First-principles data

Q: What does r2SCAN give for tetragonal NiPd<sub>2</sub>WGe<sub>2</sub> (P-4m2, No. 115) (at a pressure of 6 GPa)?
A: The lattice parameter a is 3.593 Å, the c-axis lattice parameter is 6.710 Å, the mass per unit volume is 11.51 g/cm3, the mean nearest-neighbor separation is 2.466 Å, the smallest first-neighbour distance of nickel is 2.526 Å and the longest Ni bond length in the first coordination shell is 2.541 Å.

Task: estimate the HSE06 result for thortveitite-type In<sub>2</sub>Si<sub>2</sub>O<sub>7</sub> (-1.6% [001] uniaxial strain).
Answer: calculated E<sub>gap</sub> 4.7 eV

Q: What does PBEsol give for orthorhombic Al<sub>3</sub>Ni<sub>3</sub>Co<sub>2</sub> (Amm2, No. 38)?
A: The magnetic moment per atom is 0.1 μ_B/atom.

Q: What does AM05 give for Sr2MoO5 (I4mm)?
A: The average volume per atom is 16 Å³/atom.

Q: What does PBEsol give for SnGeO4 (P21/c)?
A: The average volume per atom is 11 Å³/atom.

Q: What does PET-OMat-S (machine-learned potential) give for Ba5Ga6 (P-6m2)?
A: The bulk elastic modulus is 25 GPa.

Q: What does r2SCAN give for Cs2Au2HfSe4 (C222)?
A: The mass per unit volume is 6.841 g/cm3, the mean nearest-neighbor separation is 2.821 Å, the lattice parameter a is 6.219 Å, the length of lattice vector b is 14.51 Å, the c-axis lattice parameter is 6.209 Å and the average of the 4 shortest interatomic distances from the Au site is 2.663 Å.

Task: estimate the rev-vdW-DF2 result for WTiMo2Te8 (Imm2).
Answer: average volume per atom 26 Å³/atom

Task: estimate the WC result for tetragonal NiAl<sub>2</sub>Mn<sub>2</sub>Co<sub>3</sub> (P-4m2, No. 115).
Answer: average volume per atom 11 Å³/atom

Q: What does r2SCAN give for a two-dimensional (2D) nanosheet of Sn<sub>2</sub>HfS<sub>6</sub> (biaxial in-plane strain ε = +1.2%)?
A: The CBM effective mass is 0.70 m₀.

Q: What does PBEsol give for tetragonal Zn<sub>2</sub>SeO (P-4m2, No. 115) (remark: without LO-TO splitting)?
A: The highest optical phonon frequency at Γ is 449 cm⁻¹.

In experiments on unstrained MnB (Pnma), the band gap is 0 eV (a metal, no gap).
Q: What does LDA give for MnB (Cmcm) (-0.8% biaxial strain in the (010) plane)?
A: The calculated E<sub>gap</sub> is 0.0 eV.

Task: estimate the GLLB-SC result for antiperovskite Sr<sub>3</sub>GeO (Pnma, No. 62) (at a pressure of 4 GPa).
Answer: calculated min. direct gap 1.007 eV

Task: estimate the MACE-MPA-0 (machine-learned potential) result for tetragonal ZrAl<sub>2</sub>BaO<sub>6</sub> (P4/mmm, No. 123).
Answer: average volume per atom 11 Å³/atom

Task: estimate the N12 result for SrLaO4 (C2/m) (C2/m order with 54% unlike pairs) (remark: doubtful: it includes the strain energy of another functional's geometry).
Answer: formation energy per atom -2.3 eV per atom

Task: estimate the SevenNet-0 (machine-learned potential) result for NiO6SrTaY (F-43m, #216).
Answer: average volume per atom 13 Å³/atom

In the lab, unstrained FeNi (alloy, Fm-3m) shows an ordered moment of 2.6 μB (for Fe, neutron diffuse scattering).
Task: estimate the HSE12s result for L10 FeNi (applied [001]–[110] shear of +4.5%).
Answer: electronic density of states near the Fermi level (within about 0.2 eV) 0.399 states/eV per atom, spin polarization around the Fermi energy -49.22 % and maximum local spin moment 3.413 Bohr magnetons

Q: What does r2SCAN give for rhombohedral ReB<sub>3</sub> (R-3m, No. 166) ((0001) in-plane biaxial strain of +3%)?
A: The lattice parameter a is 5.331 Å, the c-axis lattice parameter is 9.173 Å, the mass per unit volume is 9.648 g/cm3, the mean nearest-neighbor separation is 1.869 Å, the smallest first-neighbour distance of boron is 1.747 Å and the longest B bond length in the first coordination shell is 1.836 Å.

Q: What does MS-PBEl give for tetragonal MgBa<sub>2</sub>S<sub>2</sub>Br<sub>2</sub> (I4/mmm, No. 139) ((001) in-plane biaxial strain of +3.6%)?
A: The average volume per atom is 32 Å³/atom.

Task: estimate the PBEsol result for hexagonal GaScO<sub>3</sub> (P6<sub>3</sub>/mmc, No. 194).
Answer: average volume per atom 12 Å³/atom

Measurements on unstrained MoCaO4 (I41/a) find a volume of 12.98 Å³/atom (diffraction).
Q: What does LDA give for powellite (MoCaO<sub>4</sub>) ((001) in-plane biaxial strain of -1%)?
A: The average volume per atom is 12 Å³/atom.

Task: estimate the PET-MAD-S 1.6 (machine-learned potential) result for rhombohedral Cd<sub>2</sub>Zr<sub>5</sub>C<sub>3</sub> (R-3m, No. 166).
Answer: average volume per atom 17 Å³/atom

Q: What does PBEsol give for tetragonal Pb<sub>5</sub>CoGd (P4/mmm, No. 123)?
A: The c<sub>13</sub> is 47.21 GPa, the c<sub>33</sub> is 90.47 GPa, the c<sub>44</sub> is 7.39 GPa, the maximum local spin moment is 6.921 Bohr magnetons, the Poisson's ratio (Voigt–Reuss–Hill average) is 0.386 and the speed of sound (longitudinal, polycrystalline) is 2.621 km/s.

Q: What does SevenNet-0 (machine-learned potential) give for orthorhombic Fe<sub>2</sub>VB<sub>4</sub> (Immm, No. 71)?
A: The average volume per atom is 8 Å³/atom.

Q: What does HSE03 give for monoclinic Fe<sub>2</sub>YLaCSi<sub>2</sub> (Cm, No. 8) (-1.2% [010] uniaxial strain)?
A: The electronic density of states near the Fermi level (within about 0.2 eV) is 0.295 states/eV per atom, the total energy per atom referenced to zero strain is 1.603 meV/atom and the uniaxial stress σ (positive in tension) is -2.608 GPa.

As measured, unstrained TiO2 (anatase, I41/amd) has a band gap of 3.15 eV.
Q: What does DD-RSH-CAM give for anatase TiO<sub>2</sub> (I4<sub>1</sub>/amd, No. 141) (applied [001]–[100] shear of +2.25%)?
A: The calculated E<sub>gap</sub> is 4.6 eV.

Task: estimate the HSEsol result for NbMoWPt2Si6 (P1) (remark: doubtful: the average over energy may be far from the value at the Fermi level itself, and can even change the other way).
Answer: electronic density of states near the Fermi level (within about 0.4 eV) 0.351 states/eV per atom

Task: estimate the r2SCAN result for cubic PbIrNb (F-43m, No. 216).
Answer: bulk elastic modulus 172 GPa

Q: What does r2SCAN give for tetragonal NbTiSc<sub>2</sub>Ge<sub>2</sub> (P-4m2, No. 115) ((001) in-plane biaxial strain of -1.5%)?
A: The electronic density of states near the Fermi level (within about 0.2 eV) is 0.792 states/eV per atom, the total energy per atom referenced to zero strain is 6.758 meV/atom and the average in-plane stress (tensile positive) is -3.510 GPa.

Task: estimate the PBEsol result for rhombohedral Tl<sub>4</sub>CdP<sub>4</sub>Se (R3m, No. 160) (+1.2% [1-100] uniaxial strain).
Answer: average volume per atom 28 Å³/atom

When FeB (Pnma) at ambient pressure is measured, the ordered moment is 1.1 μB (for Fe, 4 K, magnetisation).
Task: estimate the PBEsol result for tetragonal FeB (I4<sub>1</sub>/amd, No. 141) (at a pressure of 10 GPa).
Answer: electronic density of states near the Fermi level (within about 0.2 eV) 0.716 states/eV per atom, spin polarization around the Fermi energy -64.96 % and maximum local spin moment 1.321 Bohr magnetons

Task: estimate the PBEsol result for thortveitite-type Sc<sub>2</sub>Si<sub>2</sub>O<sub>7</sub> (at a pressure of 3 GPa).
Answer: hole effective mass (harmonic mean over directions) 2.988 m₀